First-principles data

rhombohedral Mg2MnWO6 (R3, no. 146) by HSE06 => volume per atom 10.9 A^3/atom
triclinic ordered Zr0.125Ti0.875C2O6 (P-1, no. 2) by r2SCANh => volume per atom 11.8 A^3/atom
Pb31VSe32 (Pm-3m) by LDA => volume per atom 27.2 A^3/atom
cubic Ir7Ga (Fm-3m, no. 225) by r²SCAN => volume per atom 14.2 A^3/atom
triclinic Tl16Hg7OsTe16 (P1, no. 1) by r2SCAN+rVV10 => volume per atom 32.7 A^3/atom
TiGe2O6 (C2/c) by r2SCAN+rVV10 => volume per atom 12.7 A^3/atom
monoclinic Rb2WO4 (C2/m, no. 12) by r²SCAN => volume per atom 20.4 A^3/atom; vs expt.: volume = 20.38 Å³/atom (diffraction)
In10Sn2O19 (Cmc21) by HSE06 => volume per atom 15.6 A^3/atom